We ran PBEsol on β-cristobalite SiO2 (space group I-42d) (uniaxial [001] strain of +1%) and found that its V/N is 15.4 Å3/atom. When unstrained SiO2 (P3121) is measured, the volume is 12.58 Å³/atom (diffraction).
We ran r²SCAN on Ir2CuAl (space group P4/mmm) and found that its density of electronic states g(E) within roughly 0.2 eV on either side of the Fermi level is 0.905 states/eV per atom and its mean Fermi speed is 3.190 10⁵ m/s.